Calculated properties

compound  space group  case  measured  method  result
N₂NiW  P6₃/mmc  -  -  r2SCAN  energy of formation -0.33 eV per atom
La3Sb5O12  I-43m  -  -  PBEsol ΔSCF, scaled to measurement  estimated energy of Ce³⁺'s lowest 4f-5d absorption 2.99 eV
AlSc₁₂Se₁₆  P2/m  -  -  r2SCAN  density 4.71 g/cm³; energy above competing phases 70 meV/atom; cohesive energy 5.01 eV/atom; states at Fermi level 0.38 per eV per atom
ordered Sc₀.₂Al₀.₈N  R3m  -  -  r2SCAN  volume 10.8 Å³ per atom
Ca₂CuSbTe  P6₃/mmc  -  -  HSE06  calculated band gap 0.69 eV
Ca₂N₃Pa  Cmcm  -  -  r2SCAN  bulk modulus 90 GPa
MoTeO6  P21  -  -  r2SCAN+rVV10  volume 12.2 Å³ per atom
La₂₃Ti  P6₃/mcm  -  -  r2SCAN  net moment 0.00 μB per atom
Co₂Th  P6/mmm  -  -  r2SCAN+rVV10  energy of formation -0.06 eV per atom
Sr3MgAu5  Pmmn  -  -  r2SCAN  shear modulus 17 GPa; Young's modulus 47 GPa
AlAsCs₂LiP  Pbam  -  -  r2SCAN+rVV10  net moment 0.00 μB per atom
S₆Ta₃Tc  P6₃22  -  -  r2SCAN  volume 17.3 Å³ per atom
GeRh  P2₁/c  -  GeRh (Pnma): volume 15.01 Å³/atom (diffraction)  r2SCAN  volume 14.6 Å³ per atom
HfLi₂O₄V  I4̄m2  -  -  r2SCAN+U  net moment 0.00 μB per atom
Ag₆Au₅B₄Pt₁₉  Pm  -  -  r2SCAN  net moment 0.00 μB per atom
N₃Ti₄  C2/m  -  -  r2SCAN  volume 10.8 Å³ per atom
O₂STh₂(101̄2) surface  P3̄m1  -  -  r2SCAN  surface energy 1.03 J/m²
AgO₃Sb  F4̄3m  -  -  r2SCAN  energy of formation -1.15 eV per atom
BaInPdPtTl(104) surface  P4/nmm  -  -  r2SCAN  surface energy 0.76 J/m²
Ge₂Zr  Cmcm  -  -  r2SCAN  bulk modulus 117 GPa
C₅N₁₅Si₄Zr₁₆  P3m1  -  -  r2SCAN  bulk modulus 247 GPa
CsCuTe  R3̄  -  -  r2SCAN  calculated band gap 1.07 eV
Y2W3O12  P213  (201) surface  -  r2SCAN  ionization potential 7.65 eV
Ca₆O₉Y₂  P3̄1m  -  -  r2SCAN  energy of formation -3.35 eV per atom